Q: What does EAM (force field) give for W3Ta5 in P2/m (remark: without LO-TO splitting)?
A: The highest-frequency Γ mode without LO–TO splitting is 193 cm⁻¹.

Q: What does PET-MAD-S 1.6 (machine-learned potential) give for ordered KCl0.75Br0.25 in Pmmm (under biaxial strain of +1.2% in the (010) plane)?
A: The average volume per atom is 28 Å3/atom.

Q: What does PET-OMat-S (machine-learned potential) give for C49 titanium disilicide (under biaxial strain of +0.75% in the (001) plane)?
A: The strain energy per atom is 1.128 meV per atom and the average in-plane stress (tensile positive) is 1.657 GPa.

Q: What does r²SCAN give for ordered Ta0.2Nb0.8N in Cm (under biaxial strain of +3% in the (001) plane)?
A: The maximum distance from Nb to its first-shell neighbors is 2.307 Å and the out-of-plane strain normal to (001) is -1.669 %.

Task: estimate the r²SCAN+rVV10 result for L12 FeNi3.
Answer: average volume per atom 11 Å3/atom
Experiment gives FeNi3 (Pm-3m) a volume of 11.14 Å³/atom (diffraction).

Task: estimate the PBE result for GaAl5Sb6 in P3m1.
Answer: hole effective mass (harmonic mean over directions) 0.122 m0

Q: What does PBEsol give for GaBP2 in P3m1?
A: The average volume per atom is 16 Å3/atom.

Task: estimate the HSE06 result for BaSrHfTiO6 in Pmmm.
Answer: computed VBM–CBM gap 3.8 eV

Q: What does PBE give for HfSn3O8 in C2/m?
A: The ⟨d⟩ from the Sn site to its 6 NNs is 2.095 Å.

Task: estimate the PET-MAD-S 1.6 (machine-learned potential) result for WS3 in P6/mmm (remark: doubtful: it includes the strain energy of another functional's geometry).
Answer: relative energy E_rel (reference: P4/nmm structure) -11.46 meV per atom

Task: estimate the PBE result for CaCd2P2 in P-3m1 (cell parameters taken from CaCd2As2).
Answer: lowest q = 0 optical phonon frequency ν_opt (minus sign if imaginary) 68.68 cm⁻¹

Q: What does PBEsol give for trigonal trimagnesium diarsenide (under biaxial strain of +2% in the (10-10) plane) (remark: without LO-TO splitting)?
A: The highest-frequency Γ mode without LO–TO splitting is 283 cm⁻¹.

Task: estimate the LDA+SOC result for a 2D form of ordered Mo0.25W0.75Te2.
Answer: ionization energy 4.8 eV

Q: What does PBE+D3(BJ) give for HfPtS2Se2 in Pm?
A: The lowest q = 0 optical phonon frequency ν_opt (minus sign if imaginary) is 75.30 cm⁻¹.

Task: estimate the LAK result for La2RuScO6 in P4/mmm (under an applied pressure of 3 GPa).
Answer: electronic DOS in a window of about ±0.2 eV centered on the Fermi energy 0.194 states/eV per atom and spin polarisation near the Fermi level -98.88 %

Task: estimate the revPBE result for MoNiSi in F-43m.
Answer: average volume per atom 15 Å3/atom

Task: estimate the r²SCAN result for dibismuth tetroxide in I4_1/amd.
Answer: electronic DOS in a window of about ±0.4 eV centered on the Fermi energy 0.283 states/eV per atom and energy relative to the fluorite phase -59.35 meV per atom

Task: estimate the PBEsol result for Zr2CO in P4/mmm.
Answer: c13 87.95 GPa, c33 544.1 GPa, c44 105.9 GPa, Poisson's ratio (Voigt–Reuss–Hill average) 0.254, longitudinal wave velocity of the polycrystalline aggregate 7.689 km/s and polycrystalline shear wave velocity 4.418 km/s

Q: What does WC give for Fe2Ni in P-3m1?
A: The net magnetization is 1.8 μB/atom.

Task: estimate the LDA result for WCrSiN in Pmm2.
Answer: average volume per atom 11 Å3/atom

Q: What does LDA give for Ba2AgAuAs2 in P-6m2?
A: The density is 7.816 g/cc, the average nearest-neighbor distance is 2.868 Å, the cell parameter a is 4.500 Å, the lattice constant c is 8.835 Å and the ⟨d⟩ from the As site to its 3 NNs is 2.598 Å.

Q: What does PBEsol give for Co3S4 in Fd-3m (+0.75% biaxial strain in the (001) plane)?
A: The density is 5.256 g/cc, the average nearest-neighbor distance is 2.133 Å, the shortest Co–neighbor distance in the first coordination shell is 2.096 Å, the maximum distance from Co to its first-shell neighbors is 2.232 Å and the out-of-plane strain normal to (001) is -0.788 %.
In experiments on unstrained Co3S4 (linneite, cubic, Fd-3m), the density is 4.86 g/cm³.

Task: estimate the EAM (force field) result for PtAu in P-6m2 (under biaxial strain of +0.75% in the (0001) plane).
Answer: lowest q = 0 optical phonon frequency ν_opt (minus sign if imaginary) 67.28 cm⁻¹

Q: What does PBEsol give for Ca2AlTaO6 in P4/mmm?
A: The c33 is 323.9 GPa, the c44 is 84.46 GPa, the Poisson's ratio (Voigt–Reuss–Hill average) is 0.259, the longitudinal wave velocity of the polycrystalline aggregate is 7.767 km/s, the polycrystalline shear wave velocity is 4.431 km/s and the Debye characteristic temperature from elastic data is 648.6 K.

Task: estimate the PBEsol result for ordered Ge0.125Si0.875 in I-42m (cell parameters taken from SnSi7).
Answer: hole effective mass (harmonic mean over directions) 0.184 m0

Q: What does RPBE give for RbSnI3 in Pm-3m?
A: The E_form is -1.1 eV/atom.

Task: estimate the SevenNet-l3i5 (machine-learned potential) result for SnSi5C4Ge2 in Cm (under biaxial strain of +2.25% in the (010) plane).
Answer: average volume per atom 15 Å3/atom

Q: What does PBE give for rock-salt SiC in Fm-3m?
A: The average volume per atom is 8 Å3/atom.
In the lab, SiC (24-layer polytype, R3m) shows a volume of 10.37 Å³/atom (diffraction).

Task: estimate the WC result for Au2O3Br in R-3m (cell parameters taken from Au2O3Cl) (remark: doubtful).
Answer: electronic DOS in a window of about ±0.4 eV centered on the Fermi energy 0.772 states/eV per atom

Task: estimate the PBE result for Sn2Hg2Se3Te in Pmmm.
Answer: electronic DOS in a window of about ±0.2 eV centered on the Fermi energy 0.274 states/eV per atom

Q: What does PBEsol give for Mn2NbMoO8 in Pm (remark: doubtful)?
A: The electronic DOS in a window of about ±0.4 eV centered on the Fermi energy is 0.327 states/eV per atom and the maximum atom-resolved spin moment is 3.083 μB.

Q: What does PBE give for ordered Na0.75Li0.25S in P-3m1 (under biaxial strain of -2.4% in the (0001) plane)?
A: The hole effective mass (harmonic mean over directions) is 1.525 m0.